Simulation summary

Compound; Space group; Method; Volume [Å³/atom]; experimental value
huanzalaite (WMgO4); -; HSE06; 10.9; volume = 11.00 Å³/atom (diffraction)
CuNb3O8; P21/c; PBEsol; 11.4; volume = 11.67 Å³/atom (diffraction)
OsAl2; I4/mmm; revPBE; 14.2; -
cubic Al20V2La; Fd-3m; revPBE; 17.2; volume = 16.99 Å³/atom (diffraction)
tetragonal Cu2Sc; I4/mmm; MACE-MPA-0 (a learned potential that was trained on PBE), at its own relaxed structure and not DFT's; 15.2; -
seligmannite (CuPbAsS3); -; HSE06; 23.5; volume = 22.49 Å³/atom (diffraction)
cubic Laves phase Ir2La; -; optB86b-vdW; 18.9; volume = 18.92 Å³/atom (diffraction)
HoB2; P6/mmm; r²SCANh; 11.8; volume = 11.85 Å³/atom (diffraction)
triclinic Na2Be4B4O11; P1; PBEsol; 9.7; -
Ba2GdInTe5; Cmc21; r2SCAN; 37.4; volume = 35.32 Å³/atom (153 K, diffraction)
orthorhombic Mg10Si3O18H4; Pnn2; revPBE+D3; 8.9; volume = 8.94 Å³/atom (diffraction)
tetragonal Fe2SrAs2; I4/mmm; vdW-DF-cx; 17.9; volume = 19.04 Å³/atom (diffraction)